Computed values

Task: estimate the BLYP result for magnesium indium sulfide (P-42m) (at the lattice parameters of MgIn2Se4).
Answer: computed VBM–CBM gap 0.96 eV

Task: estimate the PET-MAD-S 1.6+D3(BJ) (machine-learned potential) result for calcium chloride iodide (C2/m).
Answer: B_0 16 GPa

Q: What does PBEsol+D3(BJ) give for Cd3Hg2Zn3S8 (P3m1)?
A: The cell volume per atom is 22.2 Å3/atom.

Task: estimate the HSE result for BiFeB2O6 (R-3) (remark: not the ground state).
Answer: magnetic moment per atom 0.50 μB/atom

Q: What does HSE give for CdZnS2 (P-4m2) (under uniaxial strain of +1.6% in the [001] direction, other dimensions fixed)?
A: The computed minimum direct band gap is 2.295 eV.

Task: estimate the r²SCAN result for Sr2AgO2Br (R-3m).
Answer: enthalpy of formation -2.24 eV/atom

Task: estimate the HSEsol result for Re2CoZn (P4mm).
Answer: cell volume per atom 13.7 Å3/atom

Q: What does GGA-PBEsol give for Ti2NbGe6 (C222)?
A: The min. optical phonon freq. at Γ (imag. as negative) is 98.41 cm-1, the total EPC strength λ is 0.263 and the mean free path of electrons at room temperature is 10.43 nm.

Q: What does r²SCAN give for Cu2Ga2Ge (P-3m1)?
A: The ρ_0 × λ (∥ c) is 9.114 10⁻¹⁶ Ω m².

Q: What does HLE16 give for Ca4B2O6BrCl (P3m1)?
A: The computed minimum direct band gap is 5.517 eV.

Experimentally, unstrained MgCu2SiS4 (Pmn21) has a band gap of 3.2 eV (powder, UV/Vis/NIR diffuse reflectance).
Q: What does HSE give for wurtz-stannite MgCu2SiS4 (-3.6% biaxial (010) strain at constant perpendicular cell length)?
A: The computed minimum direct band gap is 3.429 eV.

Q: What does r2SCAN+rVV10 give for ScNiF6 (R-3) (P = 3 GPa)?
A: The computed VBM–CBM gap is 0.88 eV.